Simulation summary

crystal, symmetry, case, functional, remark, result, observed
CsHBr2, #140, shear strain of +0.75% between the [110] and [001] directions, DFT-r2SCAN, -, electron effective mass m* 0.38 m₀, -
SrMg2Ag4, #139, "uniaxial [110] strain of +3%, laterally clamped", DFT-r2SCAN, -, E_strained − E_unstrained 5.579 meV atom⁻¹; longitudinal stress in uniaxial tension (+) or compression (−) 2.740 GPa, -
La2ZrO2, I4/mmm, -, DFT-r2SCAN, -, atomic volume 25.9 A^3/atom, -
KV2S2O, #123, -, DFT-HSE06, -, atomic volume 18.3 A^3/atom, -
Ti2Ag2CoCuAl2, P-4m2, on the lattice of Ti2Rh2CoCuAl2, DFT-HSE06, -, density of states within about 0.2 eV of the Fermi energy 0.373 states/eV per atom, -
Sc2InS, #166, +1.5% strain applied along the [1-100] axis, DFT-PBEsol, -, density of states within about 0.2 eV of the Fermi energy 0.496 states/eV per atom; average Fermi velocity 3.985 10⁵ m/s; E_strained − E_unstrained 1.424 meV atom⁻¹; longitudinal stress in uniaxial tension (+) or compression (−) 1.434 GPa, -
UNi2Si2, P4/nmm, -, AM05, not the ground state, net magnetization 0.30 μ_B/atom, -
C6H4N2Se, P21/c, -, r2SCAN+D3(BJ), without LO-TO splitting, highest-frequency Γ mode without LO–TO splitting 3204 1/cm, -
InAlO3, #161, "biaxial ε_∥ = -1%, (0001) plane", SCAN+rVV10, -, m_h* (harmonic average over directions) 2.297 m₀; E_strained − E_unstrained 3.769 meV atom⁻¹; mean in-plane stress σ_∥ (positive = tensile) -5.340 GPa, -
NaRuBi2O6, R3, -, SevenNet-l3i5 (machine-learned potential), -, frequency of the lowest Γ-point optical mode (negative values denote imaginary frequencies) 69.71 1/cm, -
CrFe2Ru, #119, -, DFT-PBEsol, doubtful, atomic volume 11.4 A^3/atom, -
Ta2Au2C, #166, -, DFT-HSE06, -, formation energy per atom -0.42 eV per atom, -
kesterite Cu2ZnGeS4, #82, -, DFT-r2SCAN, -, calculated bandgap energy 0.99 eV, "band gap = 2.25 eV (single crystal, spectroscopic ellipsometry at room temperature)"
RbInI4O12, C2, -0.5% biaxial strain in the (001) plane, DFT-r2SCAN, -, electron effective mass m* 1.66 m₀, -
Hf2MoSe4Te2, P-6m2, -, rev-vdW-DF2, -, density of states within about 0.2 eV of the Fermi energy 0.318 states/eV per atom, -
InAl4P2As3, #44, -, PET-MAD-S 1.6 (machine-learned potential), without LO-TO splitting, highest-frequency Γ mode without LO–TO splitting 423 1/cm, -
CsPbF3, #161, -, DFT-r2SCAN, -, atomic volume 22.0 A^3/atom, volume = 21.84 Å³/atom (diffraction)
Pd8Ag, I4/mmm, -, EAM (force field), -, B_0 183 GPa, -
Sn3CdS4, #221, "biaxial ε_∥ = -1.6%, (001) plane", optB88-vdW, -, density of states within about 0.2 eV of the Fermi energy 0.147 states/eV per atom, -
Ti2CrPt, Ama2, -, DFT-PBEsol, not the ground state, density of states within about 0.2 eV of the Fermi energy 0.966 states/eV per atom; spin polarization P close to the Fermi level 20.43 %; largest atomic spin magnetic moment 1.061 Bohr magnetons, -
CH3Cl, #14, -, TASK, -, calculated E_g (direct) 6.872 eV, -
Ta2PdS6, #12, "biaxial ε_∥ = -0.75%, (001) plane", HSE06+D3(BJ), doubtful, calculated bandgap energy 0.26 eV, "Ta2PdS6 (C2/m): band gap = 0.82 eV (nanostructure, 3 layers)"
C5H4N2O3S2, P-1, -, HSE06+D3(BJ), doubtful, m_h* (harmonic average over directions) 1.964 m₀, -
WNi4Ag3, #139, -, HSEsol, -, density of states within about 0.2 eV of the Fermi energy 0.381 states/eV per atom, -
NaMnAsO4, #82, -, HSEsol, -, calculated bandgap energy 3.47 eV, -
CoIrGeSi3, R3m, -, DFT-PBEsol, -, frequency of the lowest Γ-point optical mode (negative values denote imaginary frequencies) 100.7 1/cm, -
MgCo2BiO6, #146, "biaxial ε_∥ = -1%, (0001) plane", PBEsol+DMFT, -, calculated bandgap energy 0.00 eV, -
TiVAl, #107, keeping the CoVAl lattice, optB88-vdW, -, density of states within about 0.2 eV of the Fermi energy 1.304 states/eV per atom; average Fermi velocity 1.923 10⁵ m/s; spin polarization P close to the Fermi level 22.01 %; largest atomic spin magnetic moment 0.299 Bohr magnetons, -
MnRuFeAl, F-43m, -, optPBE-vdW, not the ground state, density of states within about 0.2 eV of the Fermi energy 0.353 states/eV per atom; average Fermi velocity 2.045 10⁵ m/s; spin polarization P close to the Fermi level 75.38 %; polycrystalline shear modulus in the Voigt-Reuss-Hill approximation 115.2 GPa; VRH Young's modulus 288.1 GPa; elastic stiffness c11 301.1 GPa, -
HT-TiPtGe, Pnma, +3% shear strain between [001] and [100], DFT-r2SCAN, "doubtful: the average over energy may be far from the value at the Fermi level itself, and can even change the other way", density of states within about 0.4 eV of the Fermi energy 0.404 states/eV per atom, -
post-perovskite Mn2O3, -, -, SevenNet-0 (machine-learned potential), -, atomic volume 10.0 A^3/atom, Mn2O3 (Ia-3): volume = 10.48 Å³/atom (diffraction)
FeAu8, #139, -, rMS-RPBEl, -, net magnetization 0.36 μ_B/atom, -